1. α-CdP₂, at p = 3 GPa: HSE06 unit-cell parameter a 9.833 Å, b-axis lattice constant 5.354 Å, c 5.111 Å, ρ 4.304 g/cm³, mean NN distance 2.270 Å, minimum distance from P to its nearest neighbors 2.147 Å; vs measured: CdP2 (Pna21): a = 9.9, b = 5.408, c = 5.171 Å (diffraction, on the paper's own axes); CdP2 (α, Pna21) at ambient pressure: density 4.19 g/cm³ (single crystal, directly measured density)
2. GaN₂Sc₃ (P6₃/mmc, no. 194): r2SCAN volume per atom 14.3 Å³/atom
3. Ce2SeH4 (R-3m): r2SCAN magnetization M 0.29 μ_B/atom
4. F₄RbSb (C2, no. 5): PBEsol calculated energy band gap 4.32 eV
5. NaBaVF6 (P312): PBEsol magnetization M 0.22 μ_B/atom
6. Cl₄CsH₂Rb (I422, no. 97): LDA calculated minimum direct energy gap 4.936 eV
7. CrO₁₂W₃ (Cm, no. 8), (001) in-plane biaxial strain of +3%, no out-of-plane cell relaxation: r2SCAN (remark: doubtful) ΔE vs. the undeformed cell 17.75 meV/atom
8. TeZr₂ (Cmcm, no. 63), (010) in-plane biaxial strain of +3%: r2SCAN unit-cell parameter a 3.849 Å, b-axis lattice constant 14.27 Å, c 5.076 Å, ρ 7.389 g/cm³, mean NN distance 3.011 Å, minimum distance from Zr to its nearest neighbors 2.986 Å
9. B2 CoFe: LDA ΔH_f 0.02 eV/atom
10. Al₂NP (R3m, no. 160): AK13 (remark: doubtful) hole effective mass (harmonic mean over directions) 0.454 m_0
11. Tl2NaSmCl6 (Fm-3m): PET-OMat-S (machine-learned potential) volume per atom 31.7 Å³/atom
12. O₆SnSrTe (P312, no. 149): WC volume per atom 14.5 Å³/atom
13. BiCuO₂ (R-3m, no. 166): HSE06 calculated energy band gap 1.70 eV
14. Hg₂MgTe₆Zn₃ (Pmm2, no. 25), at p = 2 GPa: evGW0@r2SCAN calculated energy band gap 1.70 eV
15. Co₄Ni₃Pt (C2/m, no. 12), (100) in-plane biaxial strain of -0.75%: MACE-MPA-0 (machine-learned potential) ΔE vs. the undeformed cell 1.956 meV/atom, mean in-plane normal stress in the tension-positive convention -3.638 GPa
16. Ga (R-3m, no. 166), (0001) in-plane biaxial strain of -2.25%: HSE06 density of states N(E) averaged over approximately E_F ± 0.4 eV 0.138 states/eV per atom
17. Al₄Co₂Pt (Imm2, no. 44): MACE-MPA-0 (machine-learned potential) volume per atom 13.7 Å³/atom
18. BaBrPSr (R3m, no. 160): PET-OMat-S (machine-learned potential) frequency of the lowest Γ-point optical mode (negative values denote imaginary frequencies) 56.93 1/cm
19. Nd2CuO4 (I4/mmm): PBEsol volume per atom 12.7 Å³/atom; vs measured: volume 13.53 Å³/atom (diffraction)
20. Co₄MoRh₂W (Amm2, no. 38): PBEsol ΔH_f -0.13 eV/atom
21. Hf₂O₆PbSr (Pmma, no. 51), Pmma-type order, 33% pairs of dissimilar atoms: HSE06+BSE R(589 nm) 16.37 %, real part of the complex refractive index at 589 nm 2.359
22. Fe4Co2SiGe (P-4m2), +4.5% shear strain between [001] and [100]: r2SCAN mean NN distance 2.377 Å, minimum distance from Fe to its nearest neighbors 2.370 Å, distance from iron to the furthest atom in its first coordination sphere 2.875 Å
23. ScNbN2 (P3m1): TASK density of states N(E) averaged over approximately E_F ± 0.4 eV 0.244 states/eV per atom
24. C₁₂H₁₂P₂S₂ (P-1, no. 2), at p = 3 GPa: rVV10 volume per atom 9.6 Å³/atom
25. GeH₄ (I-43m, no. 217): rev-vdW-DF2 (remark: doubtful: two programs disagree under rev-vdW-DF2) m_e* 1.29 m_0
26. C6H6S6 (P21/c): rVV10 hole effective mass (harmonic mean over directions) 3.489 m_0
27. Mn₃O₂Sb₂Sr₂ (I4/mmm, no. 139), non-spin-polarized: PBEsol volume per atom 17.4 Å³/atom
28. CrMnPt₆ (P4/mmm, no. 123), (110) in-plane biaxial strain of -1%: SevenNet-0 (machine-learned potential) ΔE vs. the undeformed cell 2.020 meV/atom, mean in-plane normal stress in the tension-positive convention -2.078 GPa
29. ZrCo3Al2 (P4/mmm): PBEsol elastic stiffness coefficient c33 284.4 GPa, elastic stiffness coefficient c44 78.42 GPa, polycrystalline Poisson's ratio ν (Hill average) 0.298, speed of sound (longitudinal, polycrystalline) 6.415 km/s, v_t (polycrystal) 3.438 km/s, Θ_D (elastic) 490.7 K
30. Cr (Pm-3n, no. 223): MACE-MPA-0 (machine-learned potential) volume per atom 11.9 Å³/atom; vs measured: Cr (Im-3m): volume 11.99 Å³/atom (diffraction)
31. PdRuTi₆ (Pm-3, no. 200): MS-PBEl volume per atom 15.9 Å³/atom
32. C7H4BrNO (P21): rVV10 volume per atom 11.3 Å³/atom; vs measured: volume 11.71 Å³/atom (100 K, diffraction)